DFT results

monoclinic double perovskite Sr2DyTaO6 / DFT-r2SCAN / ε∞ 4.06
Sr4Nb2O9 (P63/m) / DFT-HSE06 / ε∞ 3.38 / minimum optical phonon frequency at q = 0 41 1/cm / max. Gamma-point phonon frequency (incl. LO/TO splitting) 820 1/cm
MgHgSe2 (I-42d) / r2SCANh / ε∞ 6.13 / minimum optical phonon frequency at q = 0 30 1/cm / max. Gamma-point phonon frequency (incl. LO/TO splitting) 310 1/cm
MgZn4Se5 (P3m1) / DFT-HSE06 / ε∞ 5.60 / minimum optical phonon frequency at q = 0 20 1/cm / max. Gamma-point phonon frequency (incl. LO/TO splitting) 338 1/cm
Y3AlO6 (Cmc21) / DFT-r2SCAN / ε∞ 3.68 / minimum optical phonon frequency at q = 0 100 1/cm / max. Gamma-point phonon frequency (incl. LO/TO splitting) 801 1/cm / lowest polar transverse optical phonon frequency ωTO 144 1/cm / birefringence Δn at zero frequency 0.12
tausonite (strontium titanium trioxide) / DFT-HSE06 / ε∞ 5.07 / minimum optical phonon frequency at q = 0 -107 1/cm / max. Gamma-point phonon frequency (incl. LO/TO splitting) 782 1/cm [measured: electronic permittivity 5.8 (powder, infrared reflectivity fit)]
hafnon (hafnium(IV) silicate) / r2SCANh / ε∞ 3.58 / minimum optical phonon frequency at q = 0 147 1/cm / max. Gamma-point phonon frequency (incl. LO/TO splitting) 1124 1/cm [measured: HfSiO4 (phase not stated): electronic permittivity 3.8]
HfV2O6 (C2/m) / HSE06, on the structure from r2SCAN+U / ε∞ 4.09
CF-type calcium monoaluminate / DFT-r2SCAN / ε∞ 3.34 / lowest optical phonon frequency 148 1/cm / max. Gamma-point phonon frequency (incl. LO/TO splitting) 814 1/cm / Pekar factor 1/ε∞ − 1/ε_0 0.210
calcite-type aluminium orthoborate (R-3c) / DFT-HSE06 / ε∞ 3.01 / minimum optical phonon frequency at q = 0 319 1/cm / max. Gamma-point phonon frequency (incl. LO/TO splitting) 1472 1/cm
Mg2HgZn2Se5 (I-4m2) / r2SCANh / ε∞ 5.74 / minimum optical phonon frequency at q = 0 28 1/cm / max. Gamma-point phonon frequency (incl. LO/TO splitting) 347 1/cm
monoclinic GaAlO3 (C2/m) / DFT-HSE06 / ε∞ 3.24 / minimum optical phonon frequency at q = 0 122 1/cm / max. Gamma-point phonon frequency (incl. LO/TO splitting) 857 1/cm
K4GeSe4 (Pnma) / DFT-r2SCAN / ε∞ 3.53
Lu2Zr2O7 (C2/m) / PBE0 / ε∞ 3.37 / minimum optical phonon frequency at q = 0 75 1/cm / max. Gamma-point phonon frequency (incl. LO/TO splitting) 941 1/cm
chalcopyrite BeSiP2 / DFT-r2SCAN / ε∞ 8.68 / minimum optical phonon frequency at q = 0 198 1/cm / max. Gamma-point phonon frequency (incl. LO/TO splitting) 617 1/cm
C3A (Ca3Al2O6) (I4/mmm) / PBE0 / ε∞ 3.23 / minimum optical phonon frequency at q = 0 128 1/cm / max. Gamma-point phonon frequency (incl. LO/TO splitting) 831 1/cm
Dy(OH)2Br (P2_1/m) / r2SCANh / ε∞ 3.48 / minimum optical phonon frequency at q = 0 72 1/cm / max. Gamma-point phonon frequency (incl. LO/TO splitting) 3765 1/cm
CsNaO2 (P6_3/mmc) / r2SCANh / ε∞ 2.80 / minimum optical phonon frequency at q = 0 39 1/cm / max. Gamma-point phonon frequency (incl. LO/TO splitting) 848 1/cm
Cu2BeGeS4 (I-4) / DFT-HSE06 / ε∞ 6.48 / minimum optical phonon frequency at q = 0 86 1/cm / max. Gamma-point phonon frequency (incl. LO/TO splitting) 559 1/cm
α-cobalt(II) metavanadate (C2/m) / HSE06, on the structure from r2SCAN+U / ε∞ 5.04
Al9Si2O16(BO3) (Pmn21) / r2SCAN0 / ε∞ 2.54 / minimum optical phonon frequency at q = 0 95 1/cm / max. Gamma-point phonon frequency (incl. LO/TO splitting) 1401 1/cm
K3Bi2(BO3)3 (P2_1/c) / r2SCANh / ε∞ 2.99 / minimum optical phonon frequency at q = 0 29 1/cm / max. Gamma-point phonon frequency (incl. LO/TO splitting) 1369 1/cm
Mg3Sn2O7 (Cmc2_1) / r2SCANh / ε∞ 3.46 / minimum optical phonon frequency at q = 0 -88 1/cm / max. Gamma-point phonon frequency (incl. LO/TO splitting) 760 1/cm
Cu2Ti3O8 (C2/m) / HSE06, on the structure from r2SCAN+U / ε∞ 5.04